{"formula": "In2SiS3", "sg": "#2", "xc": "optB86b-vdW", "calculated minimum direct band gap [eV]": 1.70}
{"formula": "AlSb(BO3)2", "sg": "#5", "xc": "HSE06", "calculated minimum direct band gap [eV]": 5.94, "calculated band gap with SOC [eV]": 5.55, "density [g/cc]": 3.25, "energy relative to competing phases [meV/atom]": 10}
{"formula": "Cu2CdSiTeSe3", "sg": "#8", "xc": "HSE06", "calculated minimum direct band gap [eV]": 1.40, "calculated band gap with SOC [eV]": 1.29, "density [g/cc]": 5.46, "energy relative to competing phases [meV/atom]": 13}
{"formula": "LaMgB3O7", "sg": "Cmme", "xc": "HSE06", "calculated minimum direct band gap [eV]": 6.10, "calculated band gap with SOC [eV]": 6.09}
{"formula": "HgCd4Te5", "sg": "#82", "observed": "HgCd4Te5 (alloy, F-43m): band gap 1.05 eV (300 K, optical transmission)", "xc": "HSE06", "calculated minimum direct band gap [eV]": 1.18, "calculated band gap with SOC [eV]": 0.88}
{"formula": "ZnInAsTe", "sg": "#160", "xc": "HSE06", "calculated minimum direct band gap [eV]": 1.01, "calculated band gap with SOC [eV]": 0.80}
{"formula": "KLiTe2", "sg": "#119", "xc": "HSE06", "calculated minimum direct band gap [eV]": 1.12, "calculated band gap with SOC [eV]": 0.84}
{"formula": "LiGeTaO5", "sg": "C2/c", "xc": "HSE06", "calculated minimum direct band gap [eV]": 5.52, "density [g/cc]": 5.63, "energy relative to competing phases [meV/atom]": -19}
{"formula": "Sr2YNbO6", "sg": "P21/c", "observed": "band gap 3.9 eV (powder, diffuse reflectance)", "xc": "HSE06", "calculated minimum direct band gap [eV]": 4.92}
{"formula": "SmBi2O4Br", "sg": "#123", "xc": "HSE06", "remark": "4f levels left out", "calculated minimum direct band gap [eV]": 2.82}
{"formula": "Sr2MgP2", "sg": "#36", "xc": "HSE06", "calculated minimum direct band gap [eV]": 2.21, "calculated band gap with SOC [eV]": 1.96}
{"formula": "Ba2CuF6", "sg": "#64", "xc": "r²SCAN+U+rVV10", "calculated minimum direct band gap [eV]": 2.84}